{"formula": "WC-type NbN", "xc": "r2SCAN meta-GGA", "shear modulus G [GPa]": 225, "Young's modulus [GPa]": 551, "expt.": "NbN (hexagonal epsilon, P63/mmc): shear modulus = 201 GPa (ceramic, 300 K, ultrasonic measurements); NbN (hexagonal): Young's modulus = 480 GPa"}
{"formula": "Mo5As4", "sg": "I4/m", "xc": "r2SCAN meta-GGA", "shear modulus G [GPa]": 91, "Young's modulus [GPa]": 230}
{"formula": "NaCl-type ZrAs", "xc": "r2SCAN meta-GGA", "shear modulus G [GPa]": 68, "Young's modulus [GPa]": 172}
{"formula": "CrB-type ScSi", "xc": "r2SCAN meta-GGA", "shear modulus G [GPa]": 76, "Young's modulus [GPa]": 184}
{"formula": "triclinic Cu3Li2", "sg": "No. 2", "xc": "r2SCAN meta-GGA", "shear modulus G [GPa]": 28, "Young's modulus [GPa]": 74}
{"formula": "cubic GaCuTi2", "sg": "No. 225", "xc": "r2SCAN meta-GGA", "shear modulus G [GPa]": 53, "Young's modulus [GPa]": 140}
{"formula": "orthorhombic Ti3GeO8", "sg": "No. 21", "xc": "r2SCAN meta-GGA", "shear modulus G [GPa]": 69, "Young's modulus [GPa]": 185}
{"formula": "Sr2ScO3", "sg": "Immm", "xc": "r2SCAN meta-GGA", "shear modulus G [GPa]": 73, "Young's modulus [GPa]": 181}
{"formula": "beta-pyrochlore Os2RbO6", "xc": "r2SCAN meta-GGA", "shear modulus G [GPa]": 85, "Young's modulus [GPa]": 211}
{"formula": "orthorhombic Be2MgTe3", "sg": "No. 36", "xc": "r2SCAN meta-GGA", "shear modulus G [GPa]": 27, "Young's modulus [GPa]": 69}
{"formula": "hexagonal Sc3ZnN2", "sg": "No. 194", "xc": "r2SCAN meta-GGA", "shear modulus G [GPa]": 63, "Young's modulus [GPa]": 162}
{"formula": "Ti4GeSi7", "sg": "I212121", "xc": "r2SCAN meta-GGA", "shear modulus G [GPa]": 119, "Young's modulus [GPa]": 281}